DFT results

| crystal | symmetry | case | theory | remark | volume [Å³/atom] | experiment |
|---|---|---|---|---|---|---|
| α-WO3 | P4/nmm | - | WC | - | 13.9 | volume = 13.83 Å³/atom (diffraction) |
| hexagonal YZn3PAs2 | P-6m2 | under biaxial strain of +2.25% in the (11-20) plane | DFT (LDA) | - | 25.2 | - |
| rhombohedral ordered HgSe0.25Te0.75 | R3m | under biaxial strain of -1.5% in the (0001) plane | Stillinger-Weber (force field) | - | 31.7 | - |
| monoclinic ordered Mg0.875Zn0.125O | P2/m | under biaxial strain of +1.5% in the (010) plane | MACE-MPA-0+D3(BJ) (machine-learned potential) | - | 9.6 | - |
| tetragonal Cs2AuScI6 | P4/mmm | - | DFT (r2SCAN) | - | 42.4 | - |
| orthorhombic BiSeBr | Pnma | ε_[100] = -1.6%, uniaxial | DFT (LDA) | - | 28.4 | - |
| rhombohedral Ni2AuAlSb2 | R3m | - | DFT-PBEsol | - | 17.5 | - |
| monoclinic WMoP2As2 | Cm | ε_[001] = +2%, uniaxial | DFT-PBEsol | - | 15.7 | - |
| orthorhombic ordered Ge0.25Si0.75O2 | Cmmm | under biaxial strain of +0.5% in the (001) plane | rigid-ion Morse (force field) | - | 8.7 | - |
| CoPd | P3m1 | -1.2% uniaxial strain along [0001] | DFT-PBE | - | 13.3 | - |
| MgZn2O3 | Cm | +2.4% biaxial strain in the (100) plane | rigid-ion Morse (force field) | - | 12.0 | - |
| rhombohedral ZnMnTe2 | R3m | - | DFT-PBE | not the ground state | 30.8 | - |